Calculated properties

Sc$_{2}$SiGeSe$_{6}$ (R3), under biaxial strain of -1.5% in the (0001) plane by MACE-MPA-0+D3(BJ) (machine-learned potential) → mean atomic volume 23.0 A^3/atom
BiSc$_{2}$NaO$_{6}$ (R3) by optPBE-vdW → electron effective mass m* 0.71 mₑ
CoRh2Pt (I-4m2) by PBEsol → C12 221.1 GPa, C13 192.2 GPa, C33 404.1 GPa, C44 168.7 GPa, maximum atom-resolved spin moment 1.797 μB, Poisson's ratio ν$_{H}$ in the Hill approximation 0.280
GaB$_{2}$N$_{2}$P (I$\bar{4}$m2) by PBEsol → calculated E$_{gap}$ 0.78 eV
Hf2Ti3N4 (P-3m1) by SevenNet-0 (machine-learned potential) → formation energy per atom -1.64 eV/atom
HgCdMg$_{2}$SSe$_{3}$ (Amm2) by SG4 → mean atomic volume 26.3 A^3/atom
In2AlN2P (P3m1) by r2SCAN (remark: without LO-TO splitting) → highest Γ-point phonon frequency 747 cm^-1
3R-MoSSe (R3m) by GW (G0W0 from HSE06) → calculated minimum direct band gap 2.174 eV
Ti2Mo2C3 (C2/m) by LDA → electronic DOS in a window of about ±0.2 eV centered on the Fermi energy 0.385 states/eV per atom
Cu$_{2}$La$_{2}$I (P$\bar{6}$m2), fixed La$_{2}$Ni$_{2}$I cell by PBEsol → intrinsic resistivity at 300 K 74.1 μΩ-cm
In$_{3}$MgBa (I$\bar{4}$m2) by AM05 → formation energy per atom -0.38 eV/atom
AuSrGe (P$\bar{6}$m2) by HSE06 (remark: doubtful: differences from other cells or methods may come from unequal k-meshes, smearings or other settings; without LO-TO splitting) → highest Γ-point phonon frequency 166 cm^-1
Bi4O7 (P-1), -3% biaxial strain in the (100) plane by DD-r2SCANH → calculated E$_{gap}$ 2.42 eV; vs experiment: unstrained Bi4O7 (P-1): band gap = 1.82 eV (powder, UV-vis diffuse reflectance)
MgBaNF (P4/nmm) by PBEsol → lowest Γ-point phonon frequency excluding acoustic modes (imaginary reported as negative) 42.14 cm^-1, average ε$_{∞}$ 4.664, long-wavelength index of refraction (isotropic average) 2.160, optical anisotropy Δn (n$_{e}$ − n$_{o}$) -0.084
Pd2AuAl3 (P4/mmm) by PBEsol → formation energy per atom -0.72 eV/atom
ordered Mg$_{0.25}$Zn$_{0.75}$Se (P3m1) by GLLB-SC → harmonic mean of the directional hole effective masses 0.371 mₑ